When Ag<sub>2</sub>InGaTe<sub>4</sub> in I-42m is calculated with HISS, the calculated minimum vertical band gap is 0.971 eV and the reciprocal of the direction-averaged inverse hole effective mass is 0.213 m_0. As measured, AgGa0.5In0.5Te2 (alloy, I-42d) has a band gap of 1.14 eV (film, optical absorption).
We ran vdW-DF3-opt1 on Ba<sub>2</sub>SrPbS<sub>4</sub> in P2/m and found that its calculated minimum vertical band gap is 2.399 eV.
We ran HSE on CsAgOsO<sub>4</sub> in I-4 and found that its calculated minimum vertical band gap is 1.976 eV.
We ran CAM-B3LYP+SOC on LaBiAl<sub>2</sub>O<sub>6</sub> in R3 (+2% equibiaxial strain in (0001)) and found that its calculated minimum vertical band gap is 6.843 eV.
We ran HSE on Sr<sub>3</sub>Mg<sub>2</sub>Cu<sub>2</sub>As<sub>4</sub> in P-3m1 and found that its calculated minimum vertical band gap is 1.282 eV and its reciprocal of the direction-averaged inverse hole effective mass is 0.177 m_0.
We ran r²SCAN+rVV10 on YZnPO in R-3m (+2.25% shear strain between [1-100] and [11-20]) and found that its calculated minimum vertical band gap is 1.533 eV.
When SrCdO₂ in No. 152 (on the lattice of SrZnO2) is calculated with r²SCAN+D4, the calculated minimum vertical band gap is 2.331 eV.
When Ca<sub>4</sub>HgO<sub>5</sub> in I4/m is calculated with BLYP, the calculated minimum vertical band gap is 1.896 eV.
We ran HSE on ordered ZnS<sub>0.5</sub>Te<sub>0.5</sub> in P3m1 (-1.2% equibiaxial strain in (11-20)) and found that its calculated minimum vertical band gap is 1.171 eV, its strain energy is 2.379 meV per atom and its average in-plane stress (tensile positive) is -1.310 GPa.
When Ag<sub>2</sub>HgZrS<sub>2</sub>TeSe in P1 is calculated with BLYP, the calculated minimum vertical band gap is 0.529 eV.
We ran HSE on Li<sub>3</sub>MoSe<sub>3</sub>F<sub>3</sub> in R3 and found that its calculated minimum vertical band gap is 0.605 eV.
When NaCuAl2Se4 in I-4 is calculated with HSE, the calculated minimum vertical band gap is 2.680 eV.
When Cs<sub>2</sub>TeF<sub>4</sub>Cl<sub>2</sub> in I4/mmm is calculated with Hartree-Fock+SOC, the calculated minimum vertical band gap is 9.970 eV.
When Hf3ZrO8 in P-4m2 (-0.75% biaxial strain in the (100) plane) is calculated with HSE, the calculated minimum vertical band gap is 6.024 eV.
When BaYAgSe<sub>3</sub> in Cmcm is calculated with HISS+SOC, the calculated minimum vertical band gap is 2.639 eV.
We ran GW (G0W0 from LDA) on AgScO<sub>2</sub> in P6<sub>3</sub>/mmc and found that its calculated minimum vertical band gap is 4.074 eV.